LaRuGe2 [No. 11]; PBEsol; lattice parameter along the a axis 4.533 Å; cell length b 4.338 Å; lattice constant c 8.459 Å; mass per unit volume 7.926 g/cm³; avg. NN distance rNN 2.572 Å; ∠(a, c) of the conventional cell 104.0 °
L12 Fe3Ga [No. 221], -1.5% uniaxial strain along [111]; PBEsol; lattice parameter along the a axis 3.588 Å; mass per unit volume 8.529 g/cm³; avg. NN distance rNN 2.522 Å; shortest center-to-vertex distance in the Ga coordination polyhedron 2.522 Å; first-shell Ga bond distance (max.) 2.553 Å; mean transverse normal strain 0.330 % [experiment: unstrained Fe3Ga (Pm-3m): a = 3.679 Å (diffraction)]
CaAg2PbSSe3 [No. 1], at 0.5 GPa; PBEsol; lattice parameter along the a axis 5.892 Å; cell length b 6.160 Å; lattice constant c 6.248 Å; mass per unit volume 6.317 g/cm³; avg. NN distance rNN 2.578 Å; shortest center-to-vertex distance in the Se coordination polyhedron 2.536 Å
BaCaPb [No. 62], -0.5% biaxial strain in the (100) plane; r²SCAN; lattice parameter along the a axis 8.980 Å; cell length b 5.329 Å; lattice constant c 9.693 Å; mass per unit volume 5.507 g/cm³; avg. NN distance rNN 3.384 Å; shortest center-to-vertex distance in the Ca coordination polyhedron 3.267 Å